Computed values

| Crystal | Space group | Theory | Elastic stiffness c33 [GPa] | Elastic stiffness c44 [GPa] | Elastic stiffness c66 [GPa] | experimental value |
|---|---|---|---|---|---|---|
| Bi₂Ge₃O₉ | P6₃/m, no. 176 | r2SCAN meta-GGA | 77.3 | 30.1 | 46.5 | - |
| chrysoberyl (beryllium aluminate) | - | DFT-LDA | 527 | 147 | 150 | - |
| half-Heusler ZrNiSn | F-43m | B3LYP | 229 | 69.6 | 69.6 | - |
| iridium (Ir) | - | BEEF-vdW | 550 | 247 | 247 | C44 256 GPa (single crystal, 300 K) |
| matlockite-type barium fluorochloride | - | r2SCAN meta-GGA | 65.1 | 21.1 | 24.4 | C33 65.6 GPa (sound velocities), C44 20.4 GPa (sound velocities), C66 23.8 GPa (sound velocities) |
| bismuth-I | - | PBE+D3 | 44.3 | 19.4 | 28.6 | C33 37.9 GPa (290 K, ultrasonic pulse echo overlap), C44 11.3 GPa (single crystal, 293 K, ultrasonic), C66 19.4 GPa (single crystal, 301 K) |
| magnesite (magnesium carbonate) | - | rVV10 | 152 | 55.0 | 90.1 | C33 156 GPa (magnesite), C44 54.8 GPa (magnesite), C66 93 GPa (Brillouin scattering) |
| tephroite (manganese orthosilicate) | - | vdW-DF2 | 217 | 34.5 | 9.4 | - |
| rock salt europium telluride | - | rVV10 | 99.2 | 15.3 | 15.3 | C44 16.3 GPa (77.6 K) |
| dolomite calcium magnesium carbonate | R-3, no. 148 | r2SCANh | 118 | 43.1 | 71.7 | C33 113 GPa (dolomite, 298 K), C44 39.8 GPa (dolomite) |
| filled skutterudite PrRu₄P₁₂ | - | HSE06 hybrid DFT | 334 | 118 | 118 | - |
| B1 cesium fluoride | - | HSE06 hybrid DFT | 40.4 | 8.1 | 8.1 | C44 7.75 GPa (300 K) |